Compound  Symmetry  Case  Method  Remark  Result  lab value
H$_4$MnAs$_3$NS$_6$  No. 146  point defect $\mathrm{O_{N}}$, 1 out of 4  r2SCAN  -  cell length a 9.127 Å; c 11.18 Å; mean distance between the dopant and its 4 nearest neighbours 1.324 Å; volumetric strain based on volume per atom -2.313 %  -
beta-tellurium monoiodide  -  -  vdW-DF3-opt1  -  theoretical smallest direct gap 0.898 eV  TeI (α, P-1): optical gap 1.32 eV (optical)
CsYSnCl$_6$  No. 149  (11$\bar{2}$0) surface, 7.2 Å slab  HSE06  -  theoretical band-gap energy 4.95 eV  -
BeGeN2  Pna21  (010) surface, 5.9 Å film  PBEsol  -  theoretical band-gap energy 2.45 eV  bulk BeGeN2 (Pmc21): band gap 4.9 eV (powder, diffuse reflectance)
Nb4MoCN4  P3m1  neutral C vacancy, 40-atom cell, from the pure elements  optB88-vdW  doubtful: it includes the strain energy of another functional's geometry  energy of formation 2.73 eV  -
Fe5Co4Ni  P4/m  (101) surface, 10.3 Å film  r2SCAN  -  magnetic moment per atom 2.32 μB/atom  -
RhNi  No. 141  neutral point defect $\mathrm{v_{Ni}}$, 36-atom supercell  r²SCAN+SOC  -  N(E) within ~0.4 eV of E$_F$ 1.543 states/eV per atom  -
Ag$_3$GeS$_4$  No. 31  -  PBEsol  -  N(E) within ~0.4 eV of E$_F$ 0.558 states/eV per atom  -
Ga$_2$GeSe  No. 122  (110) surface, 8.1 Å slab  vdW-DF-cx  -  CBM depth below vacuum 3.82 eV  -
Pd$_8$SnSb$_2$  No. 12  -  PBEsol  -  N(E) within ~0.4 eV of E$_F$ 0.408 states/eV per atom; Voigt–Reuss–Hill shear modulus 36.99 GPa; Young's modulus E in the Hill approximation 102.9 GPa; Voigt-Reuss-Hill Poisson ratio ν$_{VRH}$ 0.391; longitudinal sound speed in the polycrystalline material 4.286 km s⁻¹; shear sound speed (polycrystalline) 1.815 km s⁻¹  -
Cu$_3$Ni$_3$Sb$_2$  No. 69  -  revTPSS  -  N(E) within ~0.4 eV of E$_F$ 0.603 states/eV per atom  -
CaMg11Pd  C2/m  neutral Pd vacancy, 52-atom cell, from the pure elements  HSE06  doubtful: it includes the strain energy of another functional's geometry  energy of formation 2.68 eV  -